Simulation summary

At the vdW-DF2 level, CaBi$_{2}$ [Cmcm] shows a volume of 34.6 Å³/atom. In experiments on it, the volume is 30.82 Å³/atom (diffraction). At the BLYP level, TbN [Fm-3m] shows a volume of 15.7 Å³/atom. Experiment gives it a volume of 15.01 Å³/atom (diffraction). At the r2SCAN+D3 level, stannite CCoTS shows a volume of 19.0 Å³/atom. Measurements on it find a volume of 19.63 Å³/atom (diffraction). At the DFT-LDA level, RbSn2Br5 [I4/mcm] shows an energy of formation of -1.04 eV/atom. According to r2SCAN-L, jalpaite Ag$_{3}$CuS$_{2}$ has a lattice constant a of 8.655 Å and a lattice constant c of 12.027 Å. In the lab, it shows a = 8.648, c = 11.788 Å (tetragonal jalpaite, powder, 300 K, diffraction). According to B3LYP, rhombohedral Sb [R-3m] (remark: it relaxed far from the starting structure; from a calculation that gave no moduli) has an elastic constant C11 of 34.2 GPa, an elastic constant C12 of 6.8 GPa, an elastic constant C13 of 0.0 GPa, an elastic constant C33 of 0.1 GPa, an elastic constant C44 of 0.0 GPa and an elastic constant C66 of 13.7 GPa. Measurements on it find a C11 of 101.3 GPa (single crystal, 295 K), a C12 of 30.9 GPa (295 K, quoted from Pace et al.), a C13 of 27 GPa (trigonal, single crystal, 298 K), a C33 of 44.8 GPa (trigonal, single crystal, 298 K), a C44 of 39.3 GPa (single crystal, 295 K) and a C66 of 34.2 GPa (single crystal, 298 K). According to r2SCAN0, BeAlSiO$_{4}$(OH) [P2$_{1}$/c] (remark: of the electrons alone, at long wavelengths) has a refractive index of 1.62 and a birefringence of 0.0194. In experiments on it, the refractive index is 1.66 (euclase, at 589 nm) and the size of the birefringence is 0.02 (euclase, at 589 nm, natural mineral). According to vdW-DF3-opt2, cadmium telluride (remark: without LO-TO splitting) has a top optical phonon of 138 cm-1. In the lab, it shows a highest zone-centre phonon of 141 cm⁻¹ (Raman scattering). According to RPA, L21 Pd$_{2}$MnSn (at the r2SCAN geometry) (remark: from α-Mn and white Sn) has an energy of formation of -0.61 eV/atom. At the PBE+D3 level, D023 ZrAl3 [I4/mmm] shows a volume of 16.8 Å³/atom. Measurements on it find a volume of 17.28 Å³/atom (diffraction). According to r²SCAN, niobium metal has an elastic constant C33 of 253 GPa, an elastic constant C44 of 12.1 GPa and an elastic constant C66 of 12.1 GPa. As measured, it has a C44 of 29 GPa (bcc, single crystal, 300 K, adiabatic). At the revPBE level, pyrope (Mg$_{3}$Al$_{2}$Si$_{3}$O$_{12}$) shows a bulk modulus of 147 GPa. Measurements on it find a bulk modulus of 171 GPa (pyrope, 300 K, synthetic sample, K' refined). At the r2SCAN+D3 level, Sr2CdGe2OS6 [P-421m] shows a lattice constant a of 9.606 Å and a lattice constant c of 6.201 Å. As measured, it has a = 9.608 Å (single crystal, 296 K, single-crystal X-ray diffraction). At the vdW-DF-cx level, pyrite-type ruthenium diselenide shows an energy of formation of -0.45 eV/atom. When it is measured, the formation enthalpy is -170.55 kJ/mol, or -0.5892 eV/atom. At the BLYP level, α-yttrium trialuminide shows a lattice constant a of 6.420 Å and a lattice constant c of 4.639 Å. In the lab, it shows a = 6.276, c = 4.582 Å (Ni3Sn type, single crystal, X-ray diffraction). According to GGA-PBEsol, rutile osmium dioxide has a lattice constant a of 4.453 Å and a lattice constant c of 3.182 Å. Measurements on OsO2 (P42/mnm) find a = 4.52, c = 3.2 Å (C4 (rutile) type).